Calculated properties

Q: What does HSE06@PBE give for Zr2N2S [P63/mmc]?
A: The calculated band-gap energy is 1.68 eV.
Experimentally, Zr2N2S (P63/mmc) has an optical gap of 2.9 eV (film, nanostructure, 99 nm, ellipsometry).

Q: What does DFT (PBE) give for tungsten molybdenum oxide (W$_2$MoO$_9$) [P$\bar{3}$m1] ((0001) biaxial strain, ε$_∥$ = +3%, ε$_⊥$ = 0)?
A: The calculated band-gap energy is 0.25 eV.

Q: What does rSCAN give for CNTi$_2$ [P4/mmm] (under biaxial strain of +3% in the (001) plane)?
A: The calculated band-gap energy is 0.00 eV.

Q: What does DFT (PBE) give for GePt$_4$Si$_3$ [Pmc2$_1$] (+1% axial strain in the [010] direction)?
A: The calculated band-gap energy is 0.00 eV.

Task: estimate the DFT-LDA result for GeSi [Imm2].
Answer: calculated band-gap energy 0.49 eV
Experimentally, Si0.5Ge0.5 (alloy, amorphous) has an optical gap of 1.43 eV (film, hydrogenated a-Si,Ge:H, about 50 at.% Ge, magnetron sputtered, Tauc plot).

Task: estimate the r2SCAN meta-GGA result for 211 MAX phase AlCZr$_2$ (-1% axial strain in the [0001] direction).
Answer: calculated band-gap energy 0.00 eV

Q: What does HSE06@PBE give for MgGeO2 [P4/nmm]?
A: The calculated band-gap energy is 2.43 eV.

Task: estimate the DFT (PBE) result for HfZrSi2O8 [P422].
Answer: calculated band-gap energy 3.38 eV

Q: What does DFT (PBEsol) give for NiRu intermetallic [P4/mmm] (using the NiFe cell parameters)?
A: The calculated band-gap energy is 0.00 eV.

Task: estimate the HSE06@PBE result for cesium thallium fluoride (CsTlF$_3$) [Fm$\bar{3}$m].
Answer: calculated band-gap energy 3.26 eV

Q: What does HSE06@PBE give for GeO$_4$Si [C2] ((001) biaxial strain, ε$_∥$ = +1.5%, ε$_⊥$ = 0)?
A: The calculated band-gap energy is 6.04 eV.

Q: What does r2SCAN meta-GGA give for Na3As-type trisodium antimonide (under biaxial strain of +0.75% in the (0001) plane)?
A: The calculated band-gap energy is 0.96 eV.
When Na3Sb (hexagonal, P63/mmc) is measured, the band gap is 1.1 eV (n-type photocathode).